First-principles data

Formula & Symmetry & System & Method & Remark & Result & measured \\
\hline
Ag2SrGeS4 & Pmn21 & +3% biaxial strain in the (100) plane, other dimensions held & r2SCAN & - & m_h* (harmonic average over directions) 0.913 m0; elastic strain energy 9.481 meV per atom; mean in-plane normal stress in the tension-positive convention 2.096 GPa & - \\
CuSr4O5 & I4/m & - & HSE06 & - & calculated bandgap 2.40 eV & - \\
Pt3Pd2Co3 & P3m1 & - & HSE12s & - & net spin moment 0.97 μ_B/atom & - \\
Al2GaIn3PN5 & Cm & - & r2SCAN & - & 589 nm reflectivity 22.13 %; n at 589 nm 2.767; absorption index k at 589 nm 0.149; n at 193 nm 2.349; absorption index k at 193 nm 1.700 & - \\
CrSI & Pmmn & - & GW (G₀W₀@HSE06) & - & calculated bandgap 2.34 eV & - \\
TaSrO3 & I4/mcm & - & PBEsol & - & DOS within ~0.4 eV of E_F 0.237 states/eV per atom & - \\
Bi2SnCd & Fm-3m & at 3 GPa & MS-PBEl & - & V/N 26.7 A^3/atom & - \\
FeSbSe & P21/c & +2.4% biaxial strain in the (001) plane & PET-OMat-S (machine-learned potential) & - & elastic strain energy 17.64 meV per atom; mean in-plane normal stress in the tension-positive convention 6.041 GPa & - \\
Sn2H4O2SSe & Pc & - & r2SCAN & - & effective mass of electrons 0.87 m0 & - \\
Al3B2Sb5 & I-4m2 & -3% biaxial strain in the (001) plane & sX-LDA & - & calculated bandgap 0.50 eV & - \\
wurtzite GaP & P63mc & at 4 GPa & GFN1-xTB (tight binding) & - & V/N 21.4 A^3/atom & GaP (F-43m) at ambient pressure: volume = 20.24 Å³/atom (diffraction) \\
Fe4IrCoGe2 & P-4m2 & - & PBEsol+SOC & - & DOS within ~0.2 eV of E_F 0.511 states/eV per atom; highest spin magnetic moment among all atomic sites 2.684 μ_B; highest atom-resolved orbital moment m_L in absolute value 0.065 μ_B & - \\
B2 GaCo & - & +1.5% biaxial strain in the (111) plane, other dimensions held & r2SCAN & - & DOS within ~0.2 eV of E_F 0.654 states/eV per atom; mean magnitude of the group velocity on the Fermi surface 2.543 10⁵ m/s; elastic strain energy 7.503 meV per atom; mean in-plane normal stress in the tension-positive convention 6.655 GPa & - \\
PdNi4FeSb & P4/mmm & - & PBEsol & - & DOS within ~0.4 eV of E_F 0.657 states/eV per atom; highest spin magnetic moment among all atomic sites 3.025 μ_B & - \\
AgCo6Ni & P4/mmm & at 3 GPa & HSE06 & doubtful: the cell isn't fully relaxed & V/N 12.4 A^3/atom & - \\
CoRuVSi3 & Pmm2 & - & PET-OMat-S (machine-learned potential) & - & lowest Γ-point phonon frequency excluding acoustic modes (imaginary reported as negative) 150.9 cm-1 & - \\